Within optB88-vdW, WV3P4 (space group Pm) is found to have a calculated band-gap energy of 0.00 eV.
Within WC, Mg4BiSe2Cl (space group I4/mmm) is found to have a calculated band-gap energy of 0.79 eV.
Within rVV10, C2H4S2 (space group Pna21) (at p = 4.5 GPa) is found to have a calculated band-gap energy of 1.47 eV.
Sn3Br2I4 (space group P-3m1) (at 6 GPa) was studied in vdW-DF-cx, where its calculated band-gap energy equals 1.20 eV.
Within HISS, Na2VS2F (space group C2/m) ([010]–[100] shear strain: +1.12%) (remark: doubtful) is found to have a calculated band-gap energy of 2.46 eV.
Within B3LYP, chalcopyrite ZnSiAs2 (+1.2% uniaxial strain parallel to [001]) is found to have a calculated band-gap energy of 2.28 eV. When unstrained ZnSiAs2 (I-42d) is measured, the band gap is 1.75 eV.
SnSi8C (space group R3m) was studied in rVV10, where its calculated band-gap energy equals 0.00 eV.
Within rSCAN, Sn3Ti2Se7Te3 (space group P3m1) is found to have a calculated band-gap energy of 0.00 eV.
Within HSE12s, Mn3As (space group P6322) (remark: not the ground state) is found to have a calculated band-gap energy of 0.00 eV.
HfPt2Se6 (space group C2/m) was studied in OFR2, where its calculated band-gap energy equals 0.58 eV.
Within PBEsol, Pb2Cd2SnSe5 (space group P-1) (at p = 1 GPa) is found to have a calculated band-gap energy of 0.25 eV.
Within rev-vdW-DF2, PbLi4P2 (space group Cmmm) is found to have a calculated band-gap energy of 0.00 eV.
Within B3LYP, In2Al4As5Bi (space group P3m1) is found to have a calculated band-gap energy of 0.87 eV.
C24H20Si (space group P-421c) (-0.5% (110) biaxial strain) was studied in r²SCAN50, where its calculated band-gap energy equals 7.50 eV.
C2HgN2Se2 (space group C2/m) (at p = 2 GPa) was studied in r²SCAN+D3(BJ), where its calculated band-gap energy equals 2.04 eV.
TaV2W2Si10 (space group I4/mmm) was studied in PBEsol, where its calculated band-gap energy equals 0.00 eV.
ordered Ni4Zn2.5Hg0.5Ge (space group Cmmm) was studied in r²SCAN, where its calculated band-gap energy equals 0.00 eV.
Be2BO3H (space group R-3c) (+1.5% (0001) biaxial strain) was studied in HSEsol, where its calculated band-gap energy equals 7.44 eV.
Within HSE06, Hg2Cd5S7 (space group I-4m2) (using the Hg2Zn5S7 cell parameters) is found to have a calculated band-gap energy of 1.71 eV.
Within HSE06, 36H-SiC (+0.5% (0001) biaxial strain) is found to have a calculated band-gap energy of 2.71 eV. Experiment gives unstrained SiC (4H polytype, P63mc) a band gap of 3.26 eV.
Sr2CuO2I (space group R-3m) (-2.4% (0001) biaxial strain) was studied in GW (G₀W₀@r²SCAN), where its calculated band-gap energy equals 3.85 eV.
quaternary Heusler MnFeCoGa (space group F-43m) was studied in LAK, where its calculated band-gap energy equals 0.00 eV.
SbGaO2Se (space group P4mm) (+1.5% biaxial strain parallel to (001), zero out-of-plane strain) was studied in rMGGAC (remark: doubtful: the run may have ended in a false, metastable or unconverged electronic or spin state), where its calculated band-gap energy equals 1.09 eV.
Within HSE12s, TiNiPtCu (space group Pmmm) (at 6 GPa) is found to have a calculated band-gap energy of 0.00 eV.
Within PBEsol, ordered GeS0.25Se0.5Te0.25 (space group I-42m) is found to have a calculated band-gap energy of 0.00 eV.
ordered Hg0.5Cd0.5S0.5Te0.5 (space group R3m) (-1% (0001) biaxial strain) was studied in HSE06, where its calculated band-gap energy equals 0.00 eV.
Y3Sc2Ga2N7 (space group I4/mmm) was studied in r²SCAN, where its calculated band-gap energy equals 0.63 eV.
Within HSE06, YFe2S6 (space group P-31m) is found to have a calculated band-gap energy of 0.00 eV.
Within PBEsol, Nb2W3 (space group R-3m) is found to have a calculated band-gap energy of 0.00 eV.
Ag5Cu3 (space group P4/mmm) was studied in r²SCAN, where its calculated band-gap energy equals 0.00 eV.
MgCo6As4 (space group P-6m2) was studied in PBEsol+DMFT, where its calculated band-gap energy equals 0.00 eV.
Within HSE03, TlFeSe2 (space group C2/m) (-3% uniaxial strain parallel to [010]) (remark: not the ground state; doubtful) is found to have a calculated band-gap energy of 0.00 eV. Experiment gives unstrained TlFeSe2 (C2/m) a band gap of 0.68 eV (electrical conductivity vs temperature).